Simulation summary

rev-vdW-DF2 gives NbWTe4 (P-6m2) (-3% uniaxial strain along [11-20]) a lattice constant c of 14.04 Å, a density of 8.481 g/cm³, a mean distance to the nearest neighbour of 2.760 Å, a shortest distance from Nb to its first shell of neighbours of 2.786 Å, a longest distance from Nb to its first shell of neighbours of 2.804 Å and a mean transverse strain of 0.945 %.
rVV10 predicts that BN (P63/mmc) (remark: doubtful) has a lattice constant c of 6.691 Å. Measurements on it find a = 2.504, c = 6.666 Å (hexagonal (h-BN)).
r2SCAN predicts that Ge1 O4 Si1 (I-4) ((110) plane strained biaxially by +1.2%) has a lattice constant c of 7.549 Å, a density of 2.920 g/cm³, a mean distance to the nearest neighbour of 1.642 Å, a shortest distance from Si to its first shell of neighbours of 1.622 Å, a longest distance from Si to its first shell of neighbours of 1.623 Å and a strain normal to the (110) plane of -0.615 %.
PBEsol predicts that BaSrO2 (R-3m) (-3.6% biaxial strain in the (11-20) plane) has a lattice constant c of 17.85 Å, a density of 5.898 g/cm³, a mean distance to the nearest neighbour of 2.534 Å, a shortest distance from Ba to its first shell of neighbours of 2.638 Å, a longest distance from Ba to its first shell of neighbours of 2.707 Å and a strain normal to the (11-20) plane of 2.991 %.
LDA predicts that La2O3 (P-3m1) (-2.4% biaxial strain in the (10-10) plane) has a lattice constant c of 5.805 Å, a density of 7.104 g/cm³, a mean distance to the nearest neighbour of 2.386 Å, a shortest distance from O to its first shell of neighbours of 2.334 Å, a longest distance from O to its first shell of neighbours of 2.762 Å and a strain normal to the (10-10) plane of 2.847 %. When unstrained La2O3 (D5_2 type, P-3m1) is measured, a = 3.94, c = 6.14 Å. When unstrained La2O3 (P-3m1) is measured, the density is 6.51 g/cm³ (approximate).
PBEsol predicts that PbSb2O6-type CaSb2O6 (P-31m) ((10-10) plane strained biaxially by +0.8%) has a lattice constant c of 5.060 Å, a density of 5.151 g/cm³, a mean distance to the nearest neighbour of 2.052 Å, a shortest distance from O to its first shell of neighbours of 2.008 Å, a longest distance from O to its first shell of neighbours of 2.015 Å and a strain normal to the (10-10) plane of -0.540 %. In experiments on unstrained CaSb2O6 (P-31m), a = 5.22, c = 5.01 Å.
PBEsol gives hexagonal-diamond Ge ([11-20] axis strained uniaxially by +0.8%) a lattice constant c of 6.594 Å, a density of 5.229 g/cm³, a mean distance to the nearest neighbour of 2.458 Å, a shortest distance from Ge to its first shell of neighbours of 2.458 Å, a longest distance from Ge to its first shell of neighbours of 2.473 Å and a mean transverse strain of -0.163 %. In experiments on Ge (P63/mmc), a = 3.986, c = 6.577 Å (nanostructure, synchrotron X-ray diffraction). In experiments on unstrained Ge (diamond, Fd-3m), the density is 5.3267 g/cm³ (300 K).
PBE gives As2 Ba1 Co1 Fe1 (I-4m2) ((100) plane strained biaxially by +1.2%) a lattice constant c of 13.06 Å, a density of 6.614 g/cm³, a mean distance to the nearest neighbour of 2.544 Å, a shortest distance from As to its first shell of neighbours of 2.322 Å, a longest distance from As to its first shell of neighbours of 2.339 Å and a strain normal to the (100) plane of -0.700 %.
PBE predicts that Pt1 Si4 (P4/nbm) ([100] axis strained uniaxially by -3%) has a lattice constant c of 4.678 Å, a density of 6.737 g/cm³, a mean distance to the nearest neighbour of 2.498 Å, a shortest distance from Si to its first shell of neighbours of 2.498 Å, a longest distance from Si to its first shell of neighbours of 3.206 Å and a mean transverse strain of 1.173 %.
PBE gives H4 Hf1 V2 (I4_1/a) ((100) plane strained biaxially by -2%) a lattice constant c of 7.675 Å, a density of 8.383 g/cm³, a mean distance to the nearest neighbour of 1.818 Å, a shortest distance from Hf to its first shell of neighbours of 2.014 Å, a longest distance from Hf to its first shell of neighbours of 2.037 Å and a strain normal to the (100) plane of 2.133 %.
PBE gives Al2 N5 Sc3 (R-3m) ((11-20) plane strained biaxially by +1%) a lattice constant c of 38.05 Å, a density of 4.105 g/cm³, a mean distance to the nearest neighbour of 2.169 Å, a shortest distance from Sc to its first shell of neighbours of 2.227 Å, a longest distance from Sc to its first shell of neighbours of 2.237 Å and a strain normal to the (11-20) plane of -0.464 %.
PBEsol gives Bi2 Ca1 Mn1 (P4/nmm) ((100) plane strained biaxially by +1.2%) a lattice constant c of 10.66 Å, a density of 8.072 g/cm³, a mean distance to the nearest neighbour of 3.008 Å, a shortest distance from Ca to its first shell of neighbours of 3.328 Å, a longest distance from Ca to its first shell of neighbours of 3.576 Å and a strain normal to the (100) plane of -1.071 %. Experiment gives unstrained Bi2 Ca1 Mn1 (P4/nmm) a = 4.498, c = 11.069 Å (295 K, neutron powder diffraction).
PBEsol predicts that Br2 Cs1 I1 Pb1 (P4/mmm) ((100) plane strained biaxially by +1.6%) has a lattice constant c of 6.383 Å, a density of 4.659 g/cm³, a mean distance to the nearest neighbour of 3.244 Å, a shortest distance from Pb to its first shell of neighbours of 2.929 Å, a longest distance from Pb to its first shell of neighbours of 3.192 Å and a strain normal to the (100) plane of -0.385 %.
PBE predicts that Ag1 Al3 Ni1 (R3m) (remark: doubtful) has a lattice constant c of 32.78 Å.
PBE gives Cd2Zn3O5 (R3m) (-1.5% biaxial strain in the (10-10) plane) a lattice constant c of 41.94 Å, a density of 5.960 g/cm³, a mean distance to the nearest neighbour of 2.022 Å, a shortest distance from O to its first shell of neighbours of 1.958 Å, a longest distance from O to its first shell of neighbours of 2.216 Å and a strain normal to the (10-10) plane of 1.807 %.
PBE+D3(BJ) gives In2 S1 Se1 (P-6m2) ([11-20] axis strained uniaxially by -0.5%) a lattice constant c of 16.50 Å, a density of 5.079 g/cm³, a mean distance to the nearest neighbour of 2.595 Å, a shortest distance from S to its first shell of neighbours of 2.550 Å, a longest distance from S to its first shell of neighbours of 2.553 Å and a mean transverse strain of 0.132 %.
r2SCAN predicts that As4 Cd1 In4 S1 (R3m) ((10-10) plane strained biaxially by +0.5%) has a lattice constant c of 52.76 Å, a density of 5.331 g/cm³, a mean distance to the nearest neighbour of 2.605 Å, a shortest distance from As to its first shell of neighbours of 2.613 Å, a longest distance from As to its first shell of neighbours of 2.670 Å and a strain normal to the (10-10) plane of -0.394 %.
PBEsol gives Fe1 Mn2 Ni1 (P4mm) ([100] axis strained uniaxially by +4.5%) (remark: doubtful) a lattice constant c of 6.854 Å, a density of 8.630 g/cm³, a mean distance to the nearest neighbour of 2.450 Å, a shortest distance from Fe to its first shell of neighbours of 2.448 Å, a longest distance from Fe to its first shell of neighbours of 2.559 Å and a mean transverse strain of -0.807 %.
r2SCAN gives CdInGaSe4 (I-4) (-4.5% biaxial strain in the (110) plane) a lattice constant c of 10.90 Å, a density of 5.629 g/cm³, a mean distance to the nearest neighbour of 2.459 Å, a shortest distance from Se to its first shell of neighbours of 2.390 Å, a longest distance from Se to its first shell of neighbours of 2.662 Å and a strain normal to the (110) plane of 3.181 %.
rev-vdW-DF2 predicts that Al2 Ge2 O5 (P-3m1) (remark: doubtful) has a lattice constant c of 13.00 Å.
PBEsol predicts that Ba1 Hf2 O6 Sr1 (P4/mmm) ((100) plane strained biaxially by +2%) has a lattice constant c of 8.414 Å, a density of 7.774 g/cm³, a mean distance to the nearest neighbour of 2.239 Å, a shortest distance from Hf to its first shell of neighbours of 2.045 Å, a longest distance from Hf to its first shell of neighbours of 2.135 Å and a strain normal to the (100) plane of -0.841 %.
PBE predicts that C2 Hf1 Nb1 (P4/mmm) ((100) plane strained biaxially by -1.6%) has a lattice constant c of 4.480 Å, a density of 10.59 g/cm³, a mean distance to the nearest neighbour of 2.240 Å, a shortest distance from C to its first shell of neighbours of 2.240 Å, a longest distance from C to its first shell of neighbours of 2.274 Å and a strain normal to the (100) plane of 0.940 %.
PBEsol gives Al1 In1 O3 (R32) ((10-10) plane strained biaxially by -2%) a lattice constant c of 13.32 Å, a density of 6.118 g/cm³, a mean distance to the nearest neighbour of 1.945 Å, a shortest distance from In to its first shell of neighbours of 2.047 Å, a longest distance from In to its first shell of neighbours of 2.315 Å and a strain normal to the (10-10) plane of 1.769 %.
PBE gives Al1 In1 N4 Sc2 (P-4m2) ([100] axis strained uniaxially by -0.75%) a lattice constant c of 9.557 Å, a density of 4.304 g/cm³, a mean distance to the nearest neighbour of 2.055 Å, a shortest distance from Al to its first shell of neighbours of 1.962 Å, a longest distance from Al to its first shell of neighbours of 1.969 Å and a mean transverse strain of 0.268 %.